First-principles data

Crystal, Symmetry, Functional, Remark, Result, experiment
Au(111) [Fm-3m] on a HfZrO4(102) [P21] [ferroelectric hafnia (210)] substrate, -, r2SCAN+rVV10, this method failed a lab check: work of separation, work of separation 0.916 J/m², -
Nd2 Sc1 Si2, P4/mbm, r2SCAN, -, shear modulus 56 GPa; Young's modulus 136 GPa, -
double perovskite barium indium tantalate, -, r2SCAN, -, formation energy -3.0 eV per atom, -
"R-3m Ge4As2Te7(0001) on F-43m GaAs(110), fit 3", -, r2SCAN+rVV10 with HSE06 band edges, -, valence offset (film less substrate) 0.495 eV, -
Ba4As2O(101) [I4/mmm] on a Mg3Sb2(0001) [P-3m1] substrate, -, r2SCAN+rVV10, -, work of separation 1.02 J/m²; shortest distance across 1.91 Å; interface dipole -1.25 eV, -
CoSn(10-10) [P6/mmm] on a CaO(100) [Fm-3m] substrate, -, r2SCAN+rVV10, -, shortest distance across 1.88 Å; interface dipole 2.20 eV, -
R-3m KErS2(10-14) on P63/mmc MoSe2(0001), -, r2SCAN+rVV10 with HSE06 band edges, 4f levels left out, valence offset (film less substrate) -0.232 eV; conduction offset (film less substrate) 1.57 eV, -
CuSbS2(001) [Pnma] grown on Zr3GeO8(101) [I-42m], -, r2SCAN+rVV10 with HSE06 band edges, -, valence offset (film less substrate) 2.69 eV; conduction offset (film less substrate) -1.38 eV, -
TaSe3(001) [P21/m] on a NiSi(001) [Pnma] substrate, -, r2SCAN+rVV10, -, work of separation 1.16 J/m²; shortest distance across 2.39 Å; contact potential 1.02 eV, -
P4/mmm SrNb4O6(001) on P-3m1 Nd2O2S(0001), -, r2SCAN+rVV10, -, shortest distance across 2.21 Å; interface dipole 0.220 eV, -
Pm-3m NdZn(100) on C2/m Zn2V2O7(110), -, r2SCAN+rVV10, this method failed a lab check: work of separation, work of separation 3.13 J/m², -
PtSe2(0001) [P-3m1] on a PbSe(100) [Fm-3m] substrate, -, r2SCAN+rVV10, -, shortest distance across 3.50 Å; interface dipole 0.423 eV, -
BaSiF6(10-10) [R-3m] grown on Ag2BaGeS4(001) [I-42m], -, r2SCAN+rVV10 with HSE06 band edges, -, valence offset (film less substrate) -5.63 eV; conduction offset (film less substrate) 3.06 eV, -
Cu1 In1 O8 W2, C2/c, r2SCAN, -, volume 12 Å³ per atom, volume 11.68 Å³/atom (diffraction)
Pd20Te7(01-12) [R-3] on a Cu2MgSiS4(010) [Pmn21] substrate, -, r2SCAN+rVV10, -, shortest distance across 2.40 Å; interface dipole -0.0348 eV, -
P6/mmm NbAu2(10-10) on Pm-3m RuAl(110), -, r2SCAN+rVV10, -, work of separation 4.57 J/m²; shortest distance across 2.34 Å; contact potential -0.813 eV, -